Calculated properties

GGA-PBE predicts that Ru [Im-3m] has an atomic volume of 14.2 Å³ per atom. In experiments on Ru (P63/mmc), the volume is 13.57 Å³/atom (diffraction).

GGA-PBE gives a neutral Ga vacancy in Au2InGa2 [P63/mmc] (30-atom cell, from the pure elements) a formation enthalpy of 0.87 eV.